Calculated properties

Compound; Space group; System; Method; Remark; Result; experiment
TiO2-II; Pbcn; -0.5% uniaxial strain along [001]; GFN1-xTB (tight binding); -; "hole effective mass (harmonic mean over directions) 1.058 m_0; energy relative to the unstrained structure 0.149 meV/atom; uniaxial stress σ (positive in tension) -1.141 GPa"; unstrained TiO2 (anatase, I41/amd): hole mass 0.8 m_e (298 K)
RuSe2; Pnnm, no. 58; -1.6% axial strain in the [010] direction; DFT-PBEsol; -; "energy relative to the unstrained structure 4.580 meV/atom; uniaxial stress σ (positive in tension) -5.043 GPa"; -
MnP-type PdGe; -; +0.5% axial strain in the [100] direction; DFT-PBE; -; "maximum first-shell Ge–neighbour separation r_max 2.986 Å; average transverse strain -0.224 %"; -
Ga8Te3Se3S2; Pm, no. 6; -; PBE+D3(BJ); -; "cell length a 6.633 Å; lattice parameter b 3.860 Å; length of lattice vector c 16.12 Å; ρ_calc 4.997 g cm⁻³; average distance from each atom to its closest neighbor 2.461 Å; lattice angle β of the conventional cell 91.69 deg"; -
NiPS3; -; two-dimensional crystal; PBE+U; not the ground state; ionization potential 5.43 eV; -
In6NAs5; P3m1, no. 156; -; MACE-MPA-0 (machine-learned potential); -; V/N 27.2 Å^3/atom; -
CdMgSeTe; P4/mmm, no. 123; same cell size and shape as HgMgSeTe; DFT-PBEsol; -; DOS near E_F (about ±0.2 eV) 0.147 states/eV per atom; -
VWCrN3; P3m1, no. 156; same cell size and shape as TaWCrN3; DFT (LDA); -; DOS near E_F (about ±0.2 eV) 0.620 states/eV per atom; -
BiSbCl6; -; two-dimensional crystal; PBE+D3(BJ); -; conduction band minimum below the vacuum level 4.33 eV; -
Al4SbAs3; P-43m; -3% uniaxial strain along [001]; PBEsol+D3(BJ); -; V/N 23.6 Å^3/atom; -
WMo2; P-3m1, no. 164; +1.5% axial strain in the [0001] direction; DFT-PBEsol; -; "DOS near E_F (about ±0.2 eV) 0.561 states/eV per atom; average Fermi velocity 7.526 10⁵ m/s; energy relative to the unstrained structure 3.524 meV/atom; uniaxial stress σ (positive in tension) 4.614 GPa"; -
B20 RuGe; P213, no. 198; (001) in-plane biaxial strain of +1.5%; DFT-PBEsol; -; "energy relative to the unstrained structure 4.374 meV/atom; half-trace of the in-plane stress tensor (compression negative) 3.516 GPa"; -
FeF2; P42/mnm; -; SevenNet-l3i5 (machine-learned potential); -; incompressibility 103 GPa; bulk modulus 100 GPa (rutile, single crystal, 298 K, isothermal, K' fixed at 4.65, X-ray diffraction compression)
NaCl-type InAs; -; -; PET-MAD-S 1.6 (machine-learned potential); without LO-TO splitting; highest optical phonon frequency at Γ 105 cm^-1; InAs (F-43m): highest zone-centre phonon 216.3 cm⁻¹ (Raman line scan)
SbVSe4; -; sheet, +1.6% uniaxial strain in its plane, at right angles to a shortest lattice vector; HSEsol; -; net magnetic moment μ 0.26 μB/atom; -
IrRh2Co3; Cm, no. 8; [010]–[001] shear strain: +6.75%; PET-OMat-S (machine-learned potential); -; "energy relative to the unstrained structure 19.15 meV/atom; shear stress τ 7.041 GPa"; -